DFT results

Q: What does hybrid DFT (HSE06) give for 3R-CuScO₂ (ε_biax = +3% in the (112̄0) plane)?
A: The calculated band gap Eg is 3.61 eV.
In the lab, unstrained CuScO2 (3-layer polytype, R-3m) shows an optical gap of 3.88 eV (powder, UV-vis absorption spectra).

Task: estimate the DFT (PBEsol) result for Ni3Pt (space group P63/mmc) (on the lattice of Ni3Fe).
Answer: calculated band gap Eg 0.00 eV

Task: estimate the DFT-LDA result for Rb3K2LiSb2 (space group R-3m).
Answer: calculated band gap Eg 0.44 eV

Task: estimate the hybrid DFT (HSE06) result for TiSrAs₂O₈ (space group No. 15).
Answer: calculated band gap Eg 4.34 eV

Task: estimate the r2SCANh result for SnCdPb₂Se₄ (space group No. 160).
Answer: calculated band gap Eg 0.86 eV

Q: What does evGW0@r2SCAN give for Pb2SnS3 (space group Pmmn) (+0.5% biaxial strain in the (001) plane)?
A: The calculated band gap Eg is 1.19 eV.

Task: estimate the DFT (r2SCAN) result for ordered AlAs₀.₈Sb₀.₂ (space group No. 82) (+2.25% [001] uniaxial strain, lateral dimensions fixed).
Answer: calculated band gap Eg 1.65 eV

Task: estimate the r2SCAN+D3(BJ) result for Ti2S3Se (space group P3m1).
Answer: calculated band gap Eg 0.00 eV

Task: estimate the OFR2 result for Al₅Pt₂Ir₃ (space group No. 123) (ε_biax = -1% in the (001) plane).
Answer: calculated band gap Eg 0.00 eV

Task: estimate the hybrid DFT (HSE06) result for Cu₄La₂GeSb₃ (space group No. 115).
Answer: calculated band gap Eg 0.00 eV

Task: estimate the SCAN result for AlPt₂Ti (space group No. 123) (ε_biax = -3% in the (001) plane).
Answer: calculated band gap Eg 0.00 eV

Task: estimate the hybrid DFT (HSE06) result for SmB₅C (space group No. 99).
Answer: calculated band gap Eg 0.00 eV

Q: What does DFT (PBEsol) give for Heusler AlCo₂Ta (ε_biax = -2% in the (110) plane)?
A: The calculated band gap Eg is 0.00 eV.

Task: estimate the hybrid DFT (HSE06) result for LiAu₃La₄ (space group No. 25) (in the La₄Au₃Zn lattice).
Answer: calculated band gap Eg 0.00 eV

Task: estimate the hybrid DFT (HSE06) result for Zn₃Pb₂Te₅ (space group No. 160) (under an applied pressure of 3 GPa).
Answer: calculated band gap Eg 0.78 eV

Task: estimate the hybrid DFT (HSE06) result for Cu₂BaSe₂ (space group No. 62) (ε_biax = +1.2% in the (001) plane).
Answer: calculated band gap Eg 1.72 eV
As measured, unstrained Cu2BaSe2 (Pnma) has a band gap of 1.63 eV (diffuse reflectance).